{"compound": "SiSe2", "space_group": "P-3m1", "system": "+1.5% biaxial strain in the (0001) plane", "method": "DFT-LDA", "mean atomic volume [Å3/atom]": 20.9, "measured": "unstrained SiSe2 (Ibam): volume = 28.28 Å³/atom (diffraction)"}
{"compound": "Pd5AuSn3", "space_group": "P6_3/mcm", "system": "pressurized to 5 GPa", "method": "HSE06 hybrid DFT", "mean atomic volume [Å3/atom]": 16.5}